Q: What does GAM give for FeCoNi3Pt3 (C2/m)?
A: The volume is 13.3 Å³ per atom.

Task: estimate the PBEsol result for TiSiGe (Pm).
Answer: volume 14.8 Å³ per atom

Q: What does PBEsol give for Cu5NiAl6 (P2/m)?
A: The volume is 12.7 Å³ per atom.

Q: What does HSE06 give for Ba2SeTe (Pmmn)?
A: The volume is 40.1 Å³ per atom.

Q: What does PET-OMat-S (machine-learned potential) give for K2MnCl4Br2 (I4/mmm)?
A: The volume is 28.8 Å³ per atom.

Q: What does PBEsol give for YTi2Ru3 (P4/mmm)?
A: The volume is 15.6 Å³ per atom.

Task: estimate the PBEsol result for TiTa2Si4Ge2 (P1).
Answer: volume 14.6 Å³ per atom

Q: What does r2SCAN give for Nb2In (P21/m)?
A: The volume is 19.1 Å³ per atom.

Task: estimate the r²SCAN+D3(BJ) result for 1T-CaI2.
Answer: volume 40.5 Å³ per atom

Task: estimate the PBEsol result for Pd16AgAu (C2/m).
Answer: volume 14.8 Å³ per atom

Q: What does PBEsol give for Nb12Bi3Sb (Fm-3)?
A: The volume is 18.5 Å³ per atom.

Q: What does r²SCAN+D3(BJ) give for SiGeS2 (C2)?
A: The volume is 24.7 Å³ per atom.

Q: What does r2SCAN give for BaSrAg2Au2Sn2Se8 (P2)?
A: The volume is 28.6 Å³ per atom.

Task: estimate the r²SCAN+SOC result for IrB (P-6m2).
Answer: volume 10.8 Å³ per atom

Q: What does PET-OMat-S (machine-learned potential) give for beta-SrHN (remark: doubtful: it relaxed to a cell whose proportions differ from the given one's by over 8%)?
A: The volume is 14.7 Å³ per atom.

Task: estimate the PET-OMat-S (machine-learned potential) result for CrIr5RhPd (P4/mmm).
Answer: volume 14.1 Å³ per atom

Task: estimate the r2SCAN result for CaPtAl4 (Cmcm).
Answer: volume 18.7 Å³ per atom

Task: estimate the r2SCAN result for PdNi2RhO6 (R3).
Answer: volume 10.1 Å³ per atom

When UCoAs2 (P4/nmm) is measured, the volume is 17.95 Å³/atom (diffraction).
Q: What does CHGNet 0.3.0 (machine-learned potential) give for UCoAs2 (P4/nmm)?
A: The volume is 17.6 Å³ per atom.

Task: estimate the PBEsol result for Ta3NbFe12 (Im-3m).
Answer: volume 11.9 Å³ per atom

Q: What does HSE06 give for Hf7Ta (Im-3m)?
A: The volume is 21.9 Å³ per atom.

Q: What does r²SCAN+D3(BJ) give for MgVI4 (P2/m)?
A: The volume is 33.3 Å³ per atom.

Q: What does HSE06 give for Cd2Zn3STe4 (R3m)?
A: The volume is 29.6 Å³ per atom.

Task: estimate the PBEsol result for Sc2Nb2BiAs (Cmcm).
Answer: volume 19.8 Å³ per atom